First-principles data

Within HSE06 hybrid DFT, Na2LiTaNb2O6 (space group P3m1) is found to have a theoretical direct gap Eg^dir of 2.24 eV. Within r2SCAN+rVV10, Sc10O6Se9 (space group C2/m) is found to have a D_calc of 4.70 g/cc, a formation energy with respect to competing phases of 45 meV atom⁻¹ and a cohesive energy per atom of 6.04 eV/atom. Within r2SCAN+U, SrAc2MoO6 (space group P21/c) is found to have a modulus of rigidity (G) of 50 GPa and an E of 134 GPa. rhombohedral GeTe (temperature: 900, bands: hse06, carriers: electrons, doping: 19) was studied in phonons at Γ and the response to a field (r2SCAN), where its zero-frequency dielectric constant ε(0) given to AMSET equals 59.1 and its effective PO phonon energy ħω_PO equals 20 meV. Within r2SCAN meta-GGA, BiVO4 (space group C2) is found to have a ΔEf of -2.06 eV/atom. Within r2SCAN meta-GGA, Ta2Ni3Si Laves phase is found to have a second-highest principal plasma energy divided by the highest of 0.64, a solar absorption efficiency of a flat surface of 41 %, a visible light transmittance of a film 10 nm thick of 22 %, a Q_LSP (−ε′/ε″) at 633 nm of 0.02, a R at 633 nm of 55 % and a polarised reflectance contrast ΔR at 633 nm of 12 points. A (1-20)-oriented surface of C10H17 (space group P-1) was studied in r2SCAN+rVV10, where its surface energy σ equals 0.11 J/m^2. Within DFT (PBEsol), Mg3Zr4N7 (space group I4/mmm) (wavelength: 1064, thickness: 10) is found to have a polarised reflectance contrast ΔR at 1064 nm of 66 points. Na7Ca2Pd (space group P4/nmm) was studied in r2SCAN meta-GGA, where its D_calc equals 1.68 g/cc, its formation energy with respect to competing phases equals 24 meV atom⁻¹, its cohesive energy per atom equals 1.72 eV/atom and its D(EF) equals 0.43 per eV per atom. Ho3S4 (space group I-43d) was studied in r2SCAN meta-GGA (remark: 4f levels left out), where its theoretical bandgap energy equals 0.00 eV. Th3As4 (space group I-43d) was studied in r2SCAN+rVV10, where its atomic volume equals 25.0 Å³/atom. MgHgCd (space group I4mm) was studied in r2SCAN+rVV10, where its ΔEf equals -0.11 eV/atom. Cu2Be11Te12 (space group P3m1) was studied in r2SCAN meta-GGA, where its total magnetic moment per atom equals 0.00 μB per atom. Within HSE06 hybrid DFT, Ag2InAlTe4 (space group Pc) is found to have a theoretical direct gap Eg^dir of 1.53 eV. MgPdO3 (space group P-31c) was studied in r2SCAN+rVV10, where its atomic volume equals 10.5 Å³/atom. NaBiTi2O2F8 (space group C2) was studied in r2SCANh, where its total magnetic moment per atom equals 0.00 μB per atom. K2Ag2US4 (space group C2/m) was studied in r2SCAN meta-GGA (remark: the magnetic order is undecided), where its total magnetic moment per atom equals 0.22 μB per atom. ZrTeSe2 (space group P21/m) (carriers: both) was studied in HSE06 hybrid DFT, where its minimum vertical separation between the two lowest conduction bands near the CBM (HSE06) equals 0.45 eV, its minimum direct CB1–CB2 splitting near the CBM (HSE06, up to 5 eV) equals 0.45 eV, its HSE06 hole effective mass along the lightest direction equals 0.18 mₑ, its largest eigenvalue of the HSE06 hole effective mass tensor equals 2.51 mₑ, its hole density-of-states effective mass (HSE06) equals 0.96 mₑ and its assured valence-band density of states effective mass at the HSE06 level equals 0.96 mₑ. Li2Pd5In2 (space group P4/mmm) was studied in r2SCAN meta-GGA, where its atomic volume equals 15.5 Å³/atom. Within r2SCAN meta-GGA, V3PtN (space group Pm-3m) is found to have a total magnetic moment per atom of 0.00 μB per atom. MgMnO3 (space group R-3) was studied in r2SCAN+U (remark: without scattering by spins), where its κph,a (300 K, r2SCAN+U BTE) equals 24.46 W m-1 K-1, its lattice thermal conductivity along the b axis at room temperature (BTE, r2SCAN+U) equals 24.46 W m-1 K-1, its c-axis lattice thermal conductivity at room temperature from the Boltzmann transport equation with r2SCAN+U equals 18.34 W m-1 K-1, its maximum directional κL at room temperature from the r2SCAN+U phonon Boltzmann transport equation equals 24.46 W m-1 K-1 and its r2SCAN+U BTE mean phonon thermal conductivity at room temperature neglecting phonon-isotope scattering equals 22.73 W m-1 K-1. La2IrO6 (space group P21/c) was studied in r2SCAN meta-GGA, where its phonon MFP at 50% of cumulative κL at room temperature from the Boltzmann transport equation with r2SCAN equals 37.3 nm, its four-phonon (4ph) share of scattering among the phonons responsible for heat transport at room temperature from the Peierls–Boltzmann equation in r2SCAN equals 4.3 % and its ratio of polycrystalline to single-crystal lattice thermal conductivity for 50 nm grains at room temperature in r2SCAN equals 58 %. Within r2SCAN+U, NiPdO2 (space group Pmmm) is found to have a bulk modulus B0 of 196 GPa. Fe6As4O15 (space group P-1) was studied in r2SCAN meta-GGA, where its atomic volume equals 14.7 Å³/atom. Within anisotropic Eliashberg theory in r2SCAN, SrAlSn (space group P63/mmc) is found to have a r2SCAN superconducting critical temperature from the anisotropic Eliashberg equations of 0.0 K. Within r2SCAN+U+rVV10, Fe2O(CO2)F4 (space group P21/c) is found to have a ΔEf of -2.04 eV/atom. Within phonons alone in r2SCAN, at 300 K, Zr5Al2SiN (space group C2/m) (spin-orbit: if heavy) is found to have an intrinsic (phonon-limited) resistivity ρe-ph at room temperature (r²SCAN plus SOC correction, if any) of 148.96 μΩ cm and an electron λ_mfp (300 K, r2SCAN, any SOC correction applied) of 2.0 nm. rock-salt InTe was studied in r2SCAN meta-GGA, where its total magnetic moment per atom equals 0.00 μB per atom. NbGaSi (space group Fdd2) (spin-orbit: if heavy) was studied in phonons alone in r2SCAN, at 300 K, where its electron-phonon resistivity ρe-ph at room temperature equals 20.57 μΩ cm and its electron λ_mfp (300 K, r2SCAN, any SOC correction applied) equals 8.8 nm. Li2Sn(OH)6·2H2O (space group P21/c) was studied in r2SCAN+rVV10, where its atomic volume equals 7.8 Å³/atom. Measurements on it find a volume of 8.04 Å³/atom (100 K, diffraction). Within r2SCAN+U, NiO2 (space group Fd-3m) (temperature: 300) is found to have a c-axis lattice thermal conductivity at room temperature from the Boltzmann transport equation with r2SCAN+U of 96.01 W m-1 K-1 and a Δκ_lat/κ_lat on full isotopic enrichment of every element (r2SCAN+U, 300 K) of 11.1 %. MgInAlS4 (space group Imma) was studied in r2SCAN meta-GGA, where its modulus of rigidity (G) equals 40 GPa and its E equals 103 GPa.